Simulation summary

When Cr2Hf2C3 (#12) is calculated with DFT (r2SCAN), the energy of formation is -0.56 eV per atom.
We ran hybrid DFT (HSE06) on TiYSbO6 (#33) and found that its energy of formation is -2.72 eV per atom.
We ran r²SCAN+rVV10 on GaLiSe2 (#122) and found that its energy of formation is -1.04 eV per atom.
We ran r²SCAN+rVV10 on FeTi4 (#87) and found that its energy of formation is -0.05 eV per atom.
Experiment gives KBrO4 (Pnma) a formation enthalpy of -287.9 kJ/mol (298 K). When KBrO4 (Pnma) is calculated with hybrid DFT (HSE06), the energy of formation is -0.33 eV per atom.
Experimentally, CaO (Fm-3m) has a formation enthalpy of -635.09 kJ/mol (lime, 298 K, calorimetry). When rock-salt CaO (Fm-3m) is calculated with DFT (r2SCAN), the energy of formation is -3.22 eV per atom.
When SbAsSe3 (P21/c) is calculated with r²SCAN+rVV10, the energy of formation is -0.20 eV per atom.
When Ga2MoTi3 (#164) is calculated with DFT (r2SCAN), the energy of formation is -0.51 eV per atom.
We ran hybrid DFT (HSE06) on Ti2Al2BaO8 (#147) and found that its energy of formation is -3.19 eV per atom.
When Sc3AgO (I4/mcm) is calculated with r²SCAN+rVV10, the energy of formation is -1.50 eV per atom.
When Rh2TeO6 (#136) is calculated with DFT (r2SCAN), the energy of formation is -0.99 eV per atom.
Experimentally, ThTi2O6 (monoclinic (thorutite), C2/m) has a formation enthalpy of -3095 kJ/mol (298 K). When ThTi2O6 (C2/c) is calculated with DFT (r2SCAN), the energy of formation is -3.63 eV per atom.
When Bi2O2Se (I4/mmm) is measured, the formation enthalpy is -438 kJ/mol (give or take 0.035, at 298 K, from decomposition pressures). When Bi2O2Se (I4/mmm) is calculated with DFT (r2SCAN), the energy of formation is -1.05 eV per atom.
We ran hybrid DFT (HSE06) on ordered Mg0.75Zn0.25O (#221) and found that its energy of formation is -2.46 eV per atom.
We ran r²SCAN+D4 on Cd(C5H3O2N2)(N3) (#14) and found that its energy of formation is -0.15 eV per atom.
We ran r²SCAN+rVV10 on rock-salt ZrSe (Fm-3m) and found that its energy of formation is -1.20 eV per atom.